{"compound": "GdHg6Sn", "space_group": "Fm-3m, No. 225", "method": "r²SCAN", "largest atomic moment [μB]": 7.36, "magnetisation [T]": 0.46, "size of the spin polarisation at Fermi level [%]": 11, "lead of parallel spins over the best other order [meV per magnetic atom]": 75}
{"compound": "Mg2FeRuO6", "space_group": "R32, No. 155", "method": "r2SCAN+U", "largest atomic moment [μB]": 3.90, "magnetisation [T]": 0.00, "lead of parallel spins over the best other order [meV per magnetic atom]": -176}
{"compound": "Fe2RuCl6", "space_group": "C2/m, No. 12", "method": "r2SCAN+rVV10", "largest atomic moment [μB]": 3.49, "magnetisation [T]": 0.00, "lead of parallel spins over the best other order [meV per magnetic atom]": -1}
{"compound": "Ba2FeO3Br", "space_group": "P4/nmm, No. 129", "method": "r2SCAN+U", "largest atomic moment [μB]": 3.75, "magnetisation [T]": 0.00, "lead of parallel spins over the best other order [meV per magnetic atom]": -145}
{"compound": "GdNi2Sn2", "space_group": "P4/nmm", "method": "r²SCAN", "largest atomic moment [μB]": 7.13, "magnetisation [T]": 0.00, "size of the spin polarisation at Fermi level [%]": 0.0, "lead of parallel spins over the best other order [meV per magnetic atom]": -6}
{"compound": "copper(II) chloride", "space_group": "Cc, No. 9", "method": "r2SCAN+rVV10", "largest atomic moment [μB]": 0.57, "magnetisation [T]": 0.00, "lead of parallel spins over the best other order [meV per magnetic atom]": -3, "observed": "CuCl2 (monoclinic layered, C2/m): ordered moment = 0.5 μB (for Cu, 2 K, neutron powder diffraction)"}
{"compound": "Na3Ni4(BO3)4", "space_group": "R3, No. 146", "method": "r2SCAN+U", "largest atomic moment [μB]": 1.63, "magnetisation [T]": 0.00, "lead of parallel spins over the best other order [meV per magnetic atom]": -4}
{"compound": "tetragonal MnFeAs", "method": "r2SCAN+rVV10", "largest atomic moment [μB]": 3.91, "magnetisation [T]": 0.00, "size of the spin polarisation at Fermi level [%]": 0.0, "lead of parallel spins over the best other order [meV per magnetic atom]": -107, "observed": "ordered moment = 3.6 μB (tetragonal, for Mn, 290 K)"}
{"compound": "manganese ferrocyanide", "space_group": "P-31m, No. 162", "method": "r²SCAN", "largest atomic moment [μB]": 4.22, "magnetisation [T]": 0.00, "lead of parallel spins over the best other order [meV per magnetic atom]": -9}
{"compound": "CsMnF4", "space_group": "P4/mbm, No. 127", "method": "PBE", "largest atomic moment [μB]": 3.19, "magnetisation [T]": 0.43, "lead of parallel spins over the best other order [meV per magnetic atom]": 0.0, "observed": "CsMnF4 (P4/n): ordered moment = 4 μB (for Mn, 2.2 K, neutron powder diffraction)"}
{"compound": "Cu2MnGeTe4", "space_group": "I-4, No. 82", "method": "r²SCAN", "largest atomic moment [μB]": 4.30, "magnetisation [T]": 0.00, "lead of parallel spins over the best other order [meV per magnetic atom]": -14}
{"compound": "copper(III) fluoride", "space_group": "Fd-3m, No. 227", "method": "r²SCAN", "largest atomic moment [μB]": 1.16, "magnetisation [T]": 0.00, "lead of parallel spins over the best other order [meV per magnetic atom]": -111}
{"compound": "SrCoN", "space_group": "Cmcm, No. 63", "method": "r²SCAN", "largest atomic moment [μB]": 1.42, "magnetisation [T]": 0.00, "lead of parallel spins over the best other order [meV per magnetic atom]": -176.2}
{"compound": "NaCrSe2", "space_group": "Fd-3m, No. 227", "method": "PBE", "largest atomic moment [μB]": 2.93, "magnetisation [T]": 0.42, "lead of parallel spins over the best other order [meV per magnetic atom]": 27, "observed": "NaCrSe2 (R-3m): ordered moment = 2.3 μB (for Cr, neutron diffraction), saturation moment per atom = 0.75 μB (single crystal, in a saturating field, 2 K, SQUID magnetometry)"}
{"compound": "cotunnite-type manganese(II) fluoride", "space_group": "Pnma, No. 62", "method": "r2SCAN+U+rVV10", "largest atomic moment [μB]": 4.32, "magnetisation [T]": 0.00, "lead of parallel spins over the best other order [meV per magnetic atom]": -12, "observed": "MnF2 (rutile, P42/mnm): ordered moment = 5 μB (for Mn)"}
{"compound": "VFeNi2", "space_group": "P4/mmm, No. 123", "method": "r²SCAN", "largest atomic moment [μB]": 2.54, "magnetisation [T]": 0.22, "size of the spin polarisation at Fermi level [%]": 92}